* MoReS₂Se₂ (No. 156): PBE+D3(BJ) lattice parameter a 3.183 Å, lattice parameter c 12.36 Å, mass density 7.721 g/cm3, average nearest-neighbour interatomic distance 2.437 Å
* In6GaAlN8 (Pm): SevenNet-l3i5+D3(BJ) (machine-learned potential) lowest optical-branch frequency at the BZ center (negative for an imaginary mode) 65.01 1/cm
* GaVS4 (Cmmm): GGA-PBEsol (remark: doubtful) lattice parameter c 3.381 Å, shortest Ga–neighbor distance in the first coordination shell 2.323 Å
* CoAg₂Cu (No. 25): r²SCAN calculated energy gap 0.0 eV
* Nb2PAs (P-6m2): GGA-PBE electronic DOS in a window of about ±0.2 eV centered on the Fermi energy 0.416 states/eV per atom, mean Fermi speed 3.007 10⁵ m/s
* Ca₂SbCl (No. 156): GGA-PBEsol lattice parameter a 4.578 Å, lattice parameter c 7.298 Å, mass density 2.976 g/cm3, average nearest-neighbour interatomic distance 2.869 Å
* GdLaO₃ (No. 156): LDA total magnetic moment per atom 1.4 μB per atom
* rocksalt zirconium monoboride (No. 225): LDA mean atomic volume 14 Å³ per atom
* Cr2FeAs12 (P21/c): GGA-PBE largest on-site spin moment 2.190 μ_B
* IrCu3Al8 (C222), -1.5% biaxial strain in the (010) plane: r²SCAN electronic DOS in a window of about ±0.4 eV centered on the Fermi energy 0.333 states/eV per atom, average in-plane stress (tensile positive) -3.769 GPa
* Sc₄InB₂N₇ (No. 8), +0.5% biaxial strain in the (001) plane: SevenNet-0 (machine-learned potential) mean atomic volume 12 Å³ per atom
* AgY₃S₃TeSe (No. 174): revPBE (remark: doubtful) CBM effective mass 1.19 m₀
* tin monoxide (SnO), 2D slab, +4% uniaxial strain in its plane, at right angles to a shortest lattice vector, other dimensions held: HSE06@PBE electron affinity (EA) 2.7 eV
* Hf3MoTi2N6 (C2/m): PET-OMAD-S (machine-learned potential) lowest optical-branch frequency at the BZ center (negative for an imaginary mode) -118.8 1/cm
* ordered Hf₀.₅Zr₀.₅S₀.₇₅Se₁.₂₅, 2D slab: r²SCAN ionization potential (IP) 6.0 eV
* hexagonal close-packed ruthenium, +2.25% biaxial strain in the (10-10) plane: r²SCAN mean atomic volume 14 Å³ per atom; vs expt.: unstrained Ru (P63/mmc): volume 13.57 Å³/atom (diffraction)
* Sn2HfGeN4 (Cm), +2.25% uniaxial strain along [100]: HSE06@PBE calculated direct band gap 2.339 eV
* ordered MoS₀.₂₅Se₁.₇₅ (No. 8): LDA harmonic average of the effective mass of holes over crystal directions 0.849 m₀
* 2H-copper gallium oxide: GGA-PBEsol CBM effective mass 0.48 m₀
* Sb2Ge3O9, sheet, +1.5% uniaxial strain in its plane, at right angles to a shortest lattice vector: r²SCAN electron affinity (EA) 2.0 eV
* lonsdaleite-type tin: r²SCAN (remark: doubtful) electronic DOS in a window of about ±0.2 eV centered on the Fermi energy 0.021 states/eV per atom
* CsRbAgAsCl6 (F-43m): r²SCAN calculated energy gap 1.4 eV
* magnesium germanium arsenide (MgGeAs₂) (No. 33): vdW-DF-cx E_f -0.2 eV atom⁻¹
* TaS2, sheet: WC (remark: without LO-TO splitting) maximum zone-center phonon frequency (no LO-TO splitting) 392 1/cm